DFT results

Calculations on MnCuO$_{2}$ (space group C2/m, #12) (at the r2SCAN+U geometry) with PBEsol with its own U and V yield a spin magnetic moment of Mn of 3.48 Bohr magnetons. In the lab, MnCuO2 (C2/m) shows an ordered moment of 3.03 μB (for Mn, 4 K, neutron powder diffraction).
With rev-vdW-DF2, we obtain for MnNa$_{2}$Ge$_{2}$Se$_{6}$ (space group I4/mcm, #140) a spin magnetic moment of Mn of 4.09 Bohr magnetons.
With PBE0, we obtain for manganese dibromide (MnBr$_{2}$) (space group P$\bar{3}$m1, #164) a spin magnetic moment of Mn of 4.57 Bohr magnetons. Measurements on MnBr2 (P-3m1) find an ordered moment of 5 μB (trigonal, for Mn, 1.35 K).
With r²SCANh, we obtain for FeB-type manganese monoboride (space group Pnma, #62) a spin magnetic moment of Mn of 2.43 Bohr magnetons.